Calculated properties

At the DFT-PBE level, cobalt substituting for iron in orthorhombic Li2InFeO4 in F222 (1 in 4) (remark: doubtful) shows a lattice constant c of 9.277 Å, an average of the 6 shortest interatomic distances from the doping site of 2.032 Å and a ΔV/V (per-atom volumes) of -0.154 %.
At the PBE+D3(BJ) level, a 2D sheet of monoclinic ordered Hf0.8Ti0.2S2 in C2/m (2 layers) shows a cleavage energy E_cl of 0.44 J m⁻².
According to DFT-PBEsol, a neutral Nb vacancy in TiNbRu2 in Fm-3m (32-atom cell) has an electronic density of states near the Fermi level (within about 0.4 eV) of 0.610 states/eV per atom.
At the DFT-PBE level, a (11-20)-oriented surface of rhombohedral ordered AlP0.2As0.8 in R3m (8.0 Å film) shows an E_vac − E_VBM of 5.42 eV.
According to MACE-MPA-0 (machine-learned potential), a (100)-oriented surface of orthorhombic ordered Sn0.5Ge0.5O2 in Pmn2_1 (9.3 Å film) has a surface energy γ of 1.48 J m⁻².
According to DFT-PBE, rhombohedral ordered Mg0.5Hg0.5S in R3m has a lattice constant a of 4.147 Å, a lattice constant c of 20.10 Å, a ρ_calc of 4.809 g cm⁻³, an average nearest-neighbor distance ⟨d_NN⟩ of 2.502 Å and an average distance between S and its 4 nearest neighbours of 2.533 Å.
According to HSE06@PBE, the (11-20) surface of Al2BAs3 in P3m1 (7.6 Å film) has a conduction band minimum below the vacuum level of 4.08 eV.
According to DFT-PBE, trigonal MnFe2Co in P3m1 has an electronic density of states near the Fermi level (within about 0.2 eV) of 1.310 states/eV per atom and an average Fermi velocity of 2.855 10⁵ m/s.
At the DFT-r2SCAN level, a (100)-oriented surface of tetragonal CsHF2 (9.2 Å film) shows a conduction band minimum below the vacuum level of 0.65 eV.
According to SevenNet-l3i5 (machine-learned potential), antimony substituting for germanium in cristobalite-type GeO2 in P4_12_12 (1 in 8) has a ΔE_sub of 1.99 eV.
According to DFT-PBE, cubic ordered Ba0.75Sr0.25S in Pm-3m has a lattice constant a of 6.362 Å.
According to DFT-PBE, a neutral aluminum interstitial in tetragonal Al3AsSb2 in P-4m2 (24-atom cell) has a calculated electronic gap between occupied and empty levels of 0.000 eV.
According to HSE06@PBE, a 2D sheet of monoclinic LiGaCl4 in C2/m (2 layers) has an E_vac − E_VBM of 8.77 eV.
According to DFT-PBEsol, triclinic YScAl2N4 in P1 has a ρ_calc of 4.671 g cm⁻³, an average nearest-neighbor distance ⟨d_NN⟩ of 2.066 Å, a lattice constant a of 5.329 Å, a unit cell dimension b of 6.168 Å, a lattice constant c of 6.341 Å and an average distance between Sc and its 6 nearest neighbours of 2.212 Å.
Experiment gives SiO2 (hexagonal, P3121) a band gap of 8.9 eV (direct). At the optB88-vdW level, monoclinic SiO2 in P2_1 shows a calculated maximum gap around the Fermi energy of 5.462 eV and a calculated electronic gap between occupied and empty levels of 5.462 eV.
At the PBE+D3(BJ) level, a 2D sheet of orthorhombic ordered W0.5Mo0.5Te2 in Pmn2_1 (1 layer) shows a ΔE_f of -0.03 eV per atom.
At the DFT-PBEsol level, VCoNiSi3 in R3m shows a lattice constant a of 3.779 Å and a lattice constant c of 18.76 Å.
At the DFT-PBEsol level, the neutral silicon vacancy (site 5 of 8) in monoclinic Ge3Si4 in Cm (42-atom cell, Si-rich) (remark: doubtful: it includes the strain energy of another functional's geometry) shows an energy of formation of 2.81 eV.
According to DFT-PBE, a (010)-oriented surface of orthorhombic HfTiN in Cmmm (3.8 Å film) has an average nearest-neighbor distance ⟨d_NN⟩ of 2.103 Å, a distance between the top and bottom atomic planes of the slab of 2.861 Å and a shortest interatomic distance d_min of 2.077 Å.
At the DFT-r2SCAN level, a (11-20)-oriented surface of trigonal ordered Mg0.5Zn0.5O in P3m1 (4.9 Å film) shows an E_vac − E_VBM of 5.83 eV.
At the DFT-PBE level, a (100)-oriented surface of tetragonal LaSbTe in P4/nmm (4.4 Å film) shows an E_vac − E_VBM of 4.71 eV.
According to r²SCAN+rVV10, triclinic ordered Si0.75Ge0.25O2 in P1 has a calculated maximum gap around the Fermi energy of 5.691 eV and a calculated electronic gap between occupied and empty levels of 5.691 eV.
At the DFT-PBEsol level, the neutral lithium vacancy in rhombohedral LiGdSe2 in R-3m (28-atom cell) shows a calculated maximum gap around the Fermi energy of 1.056 eV and a calculated electronic gap between occupied and empty levels of 0.000 eV.
Experiment gives Ni0.75Pd0.25 (alloy, Fm-3m) a saturation moment per atom of 0.59 μB. According to WC, orthorhombic PdNi3 in Pmmm has a net magnetic moment μ of 0.57 μB/atom.